DFT results

| compound | space group | system | method | remark | result | experimental value |
|---|---|---|---|---|---|---|
| Hf5ZrN6 | P-6m2 | W substituting for Hf (site 3 of 3), 20% W | rSCAN | - | DOS near EF (about ±0.4 eV) 0.309 states/eV per atom | - |
| WSSe | - | 2D sheet | rev-vdW-DF2 | doubtful | CBM depth below vacuum 3.35 eV | - |
| Li3Ag | P63/mmc | - | PBEsol | - | mean atomic volume 16.3 Å3/atom | - |
| cubic boron phosphide (110) surface | - | 11.3 Å thick layer | PBE | - | CBM depth below vacuum 5.30 eV | - |
| alpha-LiGaO2 | R-3m | (11-20) surface, 7.3 Å film | MACE-MPA-0 (machine-learned potential) | - | γ_surf 1.45 J/m² | - |
| ordered W₀.₆Mo₀.₄ | No. 12 | - | PBEsol | - | E_form 0.00 eV per atom | - |
| Mn3S2Se | Immm | (010) surface, 9.8 Å film | LDA | - | magnetic moment per atom 1.80 Bohr magnetons per atom | - |
| ordered Ta₀.₂Nb₀.₈N | No. 38 | point defect Cl_N (site 5 of 5), 20% Cl doping | PBEsol | - | DOS near EF (about ±0.4 eV) 0.312 states/eV per atom | - |
| K2ZrO3 | Pnma | Ca substituting for K, 1 in 8 | MACE-MPA-0+D3(BJ) (machine-learned potential) | - | energy of substitution -0.78 eV | - |
| YInN2 | I41/amd | - | PBE | - | mean atomic volume 14.0 Å3/atom | - |
| Hf₂SSeTe₂ | No. 156 | neutral point defect V_S, supercell of 24 atoms | PBE+D3(BJ) | - | DOS near EF (about ±0.4 eV) 0.360 states/eV per atom | - |
| Ga₃Te₂Se | No. 8 | 2D sheet, 1-layer slab | PBE+D3(BJ) | - | calculated Eg (direct) 1.463 eV | Ga3Te2Se (alloy, C2/m): band gap = 1.78 eV (nanostructure, room-temperature photoluminescence) |
| BaSrNb₂O₆ | No. 139 | point defect H_O, site fraction 1/18 | PBEsol | - | DOS near EF (about ±0.4 eV) 0.296 states/eV per atom | - |
| La2Pt4Ga3Al3 | P6/mmm | - | revTPSS | - | DOS near EF (about ±0.4 eV) 0.408 states/eV per atom | - |
| Cs₂PbGeI₂Br₄ | No. 139 | - | PET-OMat-S (machine-learned potential) | doubtful: the cell and its end members may not have kept one structure | ΔE_mix vs. Fm-3m Cs₂PbGeI₆ and Fm-3m Cs₂PbGeBr₆ 5.700 meV per atom | - |
| Mg₄SnSi₃N₈ | No. 5 | neutral point defect Mg_Si (site 2 of 2), supercell of 32 atoms | SCAN | - | total spin moment per cell 2 μB; maximum local spin moment 0.323 μB | - |
| boron nitride | No. 187 | 2D sheet, 1-layer slab | rev-vdW-DF2 | - | cleavage energy Ecl 0.35 J/m² | - |
| ordered AlP₀.₅As₀.₅ (11-20) surface | No. 160 | 4.0 Å thick layer | HSE03 | - | calculated bandgap energy 2.64 eV | - |
| BaSrLiReO₆ | No. 216 | - | PBE | - | bulk modulus B 89 GPa | - |
| ordered Hf₀.₅Zr₀.₅O₂ (010) surface | No. 59 | 7.1 Å thick layer | LAK | - | calculated bandgap energy 4.07 eV | - |
| Li₂CuMoWO₈ | No. 1 | neutral point defect V_Li (site 1 of 2), supercell of 26 atoms | HSE03 | doubtful | calculated largest energy gap near the Fermi level 1.598 eV | - |
| 1T-RhTe2 | P-3m1 | (10-10) surface, 10.2 Å film | r2SCAN | doubtful | DOS near EF (about ±0.2 eV) 0.434 states/eV per atom | - |
| Ge5STe4 | Cm | - | HSE06@PBE | - | calculated largest energy gap near the Fermi level 0.883 eV; calculated gap between the highest occupied and lowest unoccupied levels 0.883 eV | - |
| LiAg₂Ge (110) surface | No. 225 | 11.4 Å thick layer | rSCAN | - | DOS near EF (about ±0.2 eV) 0.213 states/eV per atom | - |
| HgZn3Te2Se2 | Cm | - | PET-MAD-S 1.6 (machine-learned potential) | - | mean atomic volume 27.2 Å3/atom | - |
| MgHfN2 | I-42d | (110) surface, 5.1 Å film | PBE | - | γ_surf 1.74 J/m² | - |
| Zr3Ti2N5 | C2/m | (100) surface, 7.1 Å film | PBEsol | doubtful: it includes the strain energy of another functional's geometry | γ_surf 2.01 J/m² | - |
| indium arsenide | - | - | PET-OMat-S (machine-learned potential) | - | polycrystalline shear modulus in the Voigt-Reuss-Hill approximation 26.13 GPa; VRH-averaged elastic modulus E 66.55 GPa; second-order elastic constant C11 72.17 GPa; second-order elastic constant C12 37.38 GPa; second-order elastic constant C44 34.33 GPa; ν (Hill average) 0.274 | shear modulus = 28 GPa, Young's modulus = 74 GPa, C11 = 83.3 GPa, C12 = 45.26 GPa, C44 = 39.5 GPa (cubic, single crystal, 298 K), Poisson's ratio = 0.282 (isotropic average of measured elastic constants) |
| InGa4As2P3 | P1 | - | GW (G0W0@PBE) | - | calculated bandgap energy 1.77 eV | - |
| InGaPAs (11-20) surface | No. 156 | 4.1 Å thick layer | HSEsol | - | calculated bandgap energy 2.40 eV | - |
| zinc blende tantalum carbide | - | - | r2SCAN | - | DOS near EF (about ±0.2 eV) 0.318 states/eV per atom; mean Fermi velocity ⟨vF⟩ 7.637 10⁵ m/s | - |
| ordered Ge₀.₅Si₀.₅O₂ | No. 20 | neutral point defect V_O (site 1 of 2), supercell of 24 atoms | HSE06@PBE | - | calculated largest energy gap near the Fermi level 5.893 eV; calculated gap between the highest occupied and lowest unoccupied levels 5.893 eV | - |